Computed values

[HSE06@PBE] matlockite-type BaFI, Te_I, on 1 of 8 sublattice sites: calculated largest gap near EF = 3.063 eV, calculated E_gap (HOMO-LUMO) = 1.121 eV, net magnetic moment of the simulation cell (spin only) = 1 μ_B, maximum atom-resolved spin moment = 0.331 μ_B
[r²SCAN] TaNb3O8 in Cmmm, neutral Nb vacancy (site 2 of 2), 24-atom cell, from the pure elements: formation enthalpy = 0.94 eV
[SevenNet-0 (machine-learned potential)] paraelectric LN: formation energy per atom = -2.48 eV atom⁻¹; vs experimental value: LiNbO3 (hexagonal, R3c): formation enthalpy = -1365.2 kJ/mol (298 K)
[EAM (force field)] hcp aluminium(101̄0) surface, 14.8 Å thin film: surface energy per unit area = 0.93 J/m^2; vs experimental value: Al (Fm-3m): mean surface energy = 1.08 J/m² (polycrystal)
[rev-vdW-DF2] SiGe in Pmma, Al substituting for Si, 1 in 16 (remark: doubtful: it includes the strain energy of another functional's geometry): substitutional energy = 0.25 eV
[PBE] orthorhombic Pb₂TiSnO₆ in Amm2, no. 38 (remark: doubtful): harmonic mean of the directional hole effective masses = 0.712 m_e
[PBEsol] orthorhombic PdSn(010) surface in Pnma, no. 62, 5.9 Å thin film: workfunction = 4.38 eV
[PBEsol] rhombohedral Na₂BiSbO₆ in R3, no. 146: calculated largest gap near EF = 1.846 eV, calculated E_gap (HOMO-LUMO) = 1.428 eV
[r²SCAN] tetragonal CuCr₄AlTe₈ in I4̄m2, no. 119, Sb_Te (next to 1 Al and 3 Cr), on 1 of 16 sublattice sites (remark: doubtful: the moment doesn't fit the electron count, so bands are partly filled on this k-mesh): net magnetic moment of the simulation cell (spin only) = 23.55 μ_B, maximum atom-resolved spin moment = 3.141 μ_B
[PBEsol] orthorhombic ordered PdGe₀.₅Si₀.₅(100) surface in Pmn2₁, no. 31, 3.5 Å thin film: surface energy per unit area = 1.34 J/m^2
[PBE] monoclinic HfVO₄ in Pc, no. 7: Debye temperature (elastic) = 504.8 K
[HSE06] chalcopyrite copper aluminum sulfide(110) surface in I4̄2d, no. 122, 9.4 Å thin film: electron affinity (EA) = 3.84 eV
[PBEsol] platinum dialuminide (PtAl₂), (110) film, about 8 Å thick, with nickel in place of the outermost aluminum: nearest-neighbor distance averaged over all atoms = 2.419 Å, z_max − z_min of the atomic positions = 5.877 Å, substituent–host NN distance in the slab = 2.427 Å
[PET-MAD-S 1.6 (machine-learned potential)] trigonal Ga₆N₃P₂As in P3m1, no. 156: formation energy per atom = -0.28 eV atom⁻¹
[PBE+D4] wurtzite zinc(II) oxide(101̄0) surface, 5.6 Å thin film: electron affinity (EA) = 4.51 eV; vs experimental value: electron affinity = 4.6 eV ((10-10) face)
[LDA] orthorhombic TiNbO₄(010) surface in Cmmm, no. 65, 6.7 Å thin film: DOS near EF (about ±0.2 eV) = 0.635 states/eV per atom
[PBEsol] 2H-carborundum(112̄0) surface, 12.3-Å-thick slab passivated with hydrogen: valence band maximum below the vacuum level = 4.99 eV
[PET-MAD-S 1.6 (machine-learned potential)] zinc-blende gallium(III) phosphide in F4̄3m, no. 216: mean atomic volume = 20.2 A^3/atom; vs experimental value: volume = 20.24 Å³/atom (diffraction)
[PBE] rhombohedral zinc germanium dinitride (ZnGeN₂) in R3m, no. 160, (112̄0) surface plane, 6.4 Å thin film: nearest-neighbor distance averaged over all atoms = 1.856 Å, film thickness (nucleus to nucleus) = 5.377 Å, shortest interatomic distance = 1.759 Å
[rSCAN] monoclinic ordered Sn₀.₂Ge₀.₈Se₀.₄Te₀.₆(010) surface in Cm, no. 8, 6.2 Å thin film: valence band maximum below the vacuum level = 4.86 eV
[MACE-MPA-0 (machine-learned potential)] SnSi9 in Cm, neutral Si vacancy (site 3 of 9), 30-atom cell, Sn-rich: formation enthalpy = 1.42 eV
[LDA] monoclinic SnPtS₂Se₂ in P2/m, no. 10: effective mass of electrons = 0.52 m_e
[r²SCAN] rhombohedral KPd₂O₃ in R3̄m, no. 166, Ba_K, on 1 of 8 sublattice sites: lattice parameter a = 6.159 Å, unit-cell parameter c = 18.28 Å, average of the 6 shortest interatomic distances from the doping site = 2.692 Å, relative variation of the volume per atom = 0.500 %
[PET-MAD-S 1.6+D3(BJ) (machine-learned potential)] monoclinic BiSbS₃ in Cm, no. 8, sheet, 2 layers thick: energy of cleavage = 0.34 J/m^2
[PBEsol] HfTi in Cm, (010) surface, 4.6 Å film: DOS near EF (about ±0.2 eV) = 1.581 states/eV per atom
[LDA] hafnium(IV) selenide (HfSe₂), Va_Hf (q = 0) in a sheet, 36-atom host supercell, Hf-rich regime (remark: doubtful: it includes the strain energy of another functional's geometry): formation enthalpy = 7.19 eV
[PBE] trigonal CrMoN₂ in P3m1, no. 156 (remark: doubtful): lattice parameter a = 2.787 Å, unit-cell parameter c = 10.85 Å
[r²SCAN] monoclinic AsPTe₃ in C2/m, no. 12: harmonic mean of the directional hole effective masses = 0.131 m_e
[PET-OMat-S (machine-learned potential)] B2 ScRu in Pm3̄m, no. 221: mean atomic volume = 16.6 A^3/atom; vs experimental value: volume = 16.43 Å³/atom (diffraction)
[PBEsol] hexagonal TiTaSi₂(010) surface in P6̄m2, no. 187, 4.4 Å thin film: workfunction = 3.58 eV
[r²SCAN] orthorhombic Nb₃V₂CN₄ in Amm2, no. 38: lattice parameter a = 2.791 Å, unit-cell edge length b = 2.901 Å, unit-cell parameter c = 24.93 Å
[LDA] Pd5Cu2 in C2/m, (100) surface, 16.4 Å film: surface energy per unit area = 2.24 J/m^2